Calculated properties

When SrRuO3 (Pnma) is measured, the ordered moment is 1.4 μB (for Ru, neutron powder diffraction). With r²SCAN, we obtain for cubic SRO a density of states within about 0.2 eV of the Fermi energy of 0.235 states/eV per atom, a spin polarization around the Fermi energy of -63.75 % and a maximum atom-resolved spin moment of 1.515 μ_B.